Simulation summary

Crystal, Symmetry, Case, Theory, Remark, Computed band gap [eV], experiment
rock-salt strontium monotelluride, -, ε_biax = -3.6% in the (111) plane, GGA-PBE, -, 1.4, unstrained SrTe (Fm-3m): smallest direct gap 3.6 eV (optical spectroscopy)
ordered Sn₀.₅Si₀.₅C, P6₃mc, +1.5% [112̄0] uniaxial strain, PBE+D3, -, 1.5, -
rock-salt ZnO, Fm-3m, -, GW (G₀W₀@PBE), -, 2.1, "ZnO (hexagonal): band gap 3.3 eV (298 K, direct, approximate)"
In₂CS, R3m, -, GGA-PBE, -, 0.0, -
NbZrN₂, P4/mmm, -, optB86b-vdW, -, 0.0, -
Au₂S (digold sulfide), Pn3̄m, at p = 1.5 GPa, HSE, -, 2.8, -
Sn₂Ag₃Li₃, Pmm2, ε_biax = -3% in the (001) plane, GGA-PBE, -, 0.0, -
ordered Ga₀.₂₅Al₀.₇₅As₀.₇₅Sb₀.₂₅, R3m, -, GW (G₀W₀@PBEsol), -, 1.1, -
NaCrSe2, R-3m, +2% biaxial strain in the (0001) plane, r²SCAN, -, 1.0, -
baddeleyite-type titanium(IV) oxide, -, ε_biax = -1.5% in the (010) plane, HSE03, -, 3.3, "unstrained TiO2 (anatase, I41/amd): band gap 3.25 eV"
ordered In₀.₅Al₀.₅P₀.₅As₀.₅, Pmm2, ε_biax = +0.75% in the (001) plane, r²SCAN+D4, -, 1.6, -
cubic VSrO₃, Pm3̄m, ε_biax = +0.5% in the (111) plane, GGA-PBEsol, -, 0.0, -
14H-SiC, P3m1, -, HSE06@PBE, -, 2.7, "SiC (4H, P63mc): band gap 3.26 eV (300 K)"
WSSe, P-6m2, -2% biaxial strain in the (0001) plane, GW (G₀W₀@PBE), doubtful, 1.3, "WSSe (P3m1): optical gap 1.89 eV (film, 1 layer, 4 K, reflectance contrast and photoluminescence)"
W4S3Se5, P3m1, P3m1 order with 30% unlike pairs, GFN1-xTB (tight binding), -, 1.2, -
Ga₅InP₆, Cm, under +3.6% shear between [100] and [001], HSE06@PBE, -, 1.8, -